We ran DFT (r2SCAN) on the (100) thorium oxyselenide surface (P4/nmm) (8.0 Å thick film) and found that its electron affinity (EA) is 2.7 eV.
When an ultrathin sheet of PtHfSnSe6 is calculated with DFT (PBEsol), the electron affinity (EA) is 4.8 eV.
We ran DFT (PBEsol) on the (010) surface of Ta2O5 (Cmmm) (13.0 Å film) and found that its electron affinity (EA) is 4.7 eV. As measured, Ta2O5 (phase not stated) has an electron affinity of 3.3 eV.
When the (11-20) AlGa2As3 surface (P3m1) (10.2 Å thick film) is calculated with DFT (LDA), the electron affinity (EA) is 4.3 eV.
When the (010) AlGa2PAs2 surface (Cm) (5.9 Å thick film) is calculated with PBEsol+D3(BJ), the electron affinity (EA) is 5.0 eV.
We ran DFT (PBEsol) on the (100) In2CuAgS4 surface (I-4) (14.0 Å thick film) and found that its electron affinity (EA) is 4.3 eV.
When the (010) surface of HfZrO4 (Pmmn) (3.6 Å film) is calculated with revPBE, the electron affinity (EA) is 2.2 eV.
We ran PBE+D3(BJ) on a sheet of Sn4S5Se3 (P3m1) (1 layer) (remark: doubtful) and found that its electron affinity (EA) is 5.1 eV.
When the (001) B1 sodium chloride surface (8.4 Å thick film) is calculated with vdW-DF-cx, the electron affinity (EA) is 1.1 eV. As measured, NaCl (Fm-3m) has an electron affinity of 0.5 eV (single crystal, from Ag vacuum threshold minus Ag contact barrier, internal photoemission threshold).
We ran PBEsol+D3(BJ) on an ultrathin sheet of 2H-tin disulfide (P-3m1) (1-layer-thick film) and found that its electron affinity (EA) is 5.2 eV. Measurements on SnS2 (P-3m1) find an electron affinity of 4.2 eV.
When the (10-10) surface of wurtzite MgTe (P63mc) (16.0 Å film) is calculated with r²SCAN+D3(BJ), the electron affinity (EA) is 3.1 eV.
When the (110) facet of coloradoite (mercury telluride) (9.4 Å thick film) is calculated with hybrid DFT (HSE06), the electron affinity (EA) is 4.2 eV. In experiments on HgTe (F-43m), the electron affinity is 5.5 eV.
When the (110) surface of ZrSiO4 (F-43m) (8.8 Å film) is calculated with HSE06@PBE, the electron affinity (EA) is 4.3 eV.
We ran DFT (PBE) on the (010) Ge5Si surface (Imm2) (film thickness: 18.2 Å, termination: H) and found that its electron affinity (EA) is 3.9 eV.
We ran DFT (PBE) on the (11-20) alumina surface (R-3) (9.7 Å thick film) and found that its electron affinity (EA) is 3.7 eV. Experiment gives Al2O3 (phase not stated) an electron affinity of 1.92 eV.
We ran DFT (PBEsol) on the (11-20) Cd5S3SeTe surface (R3m) (6.4 Å thick film) and found that its electron affinity (EA) is 4.1 eV.
When the (100) tetragonal strontium titanate surface (5.5 Å thick film) is calculated with DFT (PBEsol), the electron affinity (EA) is 2.4 eV. In the lab, SrTiO3 (perovskite, Pm-3m) shows an electron affinity of 4.1 eV (single crystal).
When an ultrathin sheet of In2SeS (C2/m) (1-layer-thick film) is calculated with LAK, the electron affinity (EA) is 3.6 eV.
We ran hybrid DFT (HSE06) on the (111) surface of cubic SrF2 (Fm-3m) (13.3 Å film) and found that its electron affinity (EA) is 1.1 eV.
When the (100) RbCsO2 surface (Imm2) (10.5 Å thick film) is calculated with DFT (r2SCAN), the electron affinity (EA) is 0.7 eV.
When a sheet of MoSTe (P-3m1) (1 layer) is calculated with PBE+D3(BJ) (remark: doubtful), the electron affinity (EA) is 3.3 eV.
We ran DFT (LDA) on the (110) surface of chalcopyrite CuAlS2 (I-42d) (3.8 Å film) and found that its electron affinity (EA) is 3.3 eV.
We ran DFT (LDA) on the (010) HgCd2STe2 surface (Imm2) (8.9 Å thick film) and found that its electron affinity (EA) is 4.3 eV.
We ran DFT (PBE) on the (010) titanium dioxide surface (Pnma) (5.7 Å thick film) and found that its electron affinity (EA) is 4.4 eV. Experiment gives TiO2 (rutile, P42/mnm) an electron affinity of 4 eV (single crystal, vacuum-reduced n-type, derived using Au work function 4.9 eV, Au Schottky barrier height).